- parascandolaite (KMgF$_3$): PBE theoretical width of the largest electronic gap close to E$_F$ 7.332 eV, theoretical HOMO-LUMO energy gap ΔE$_{HL}$ 7.332 eV
- MnPdGe (P$\bar{6}$2m): PBEsol cell volume per atom 14.2 Å³ per atom [experiment: volume = 15.17 Å³/atom (diffraction)]
- PtPd$_2$NiSi$_4$ (Pm): vdW-DF2 near-Fermi-level density of states (DOS, window half-width ≈ 0.4 eV) 0.278 states/eV per atom
- theta-Al2O3 (C2/m): SevenNet-0+D3(BJ) (machine-learned potential) enthalpy of formation -3.11 eV/atom [experiment: Al2O3 (rhombohedral, R-3c): formation enthalpy = -1675.7 kJ/mol, or -3.4735 eV/atom (298 K)]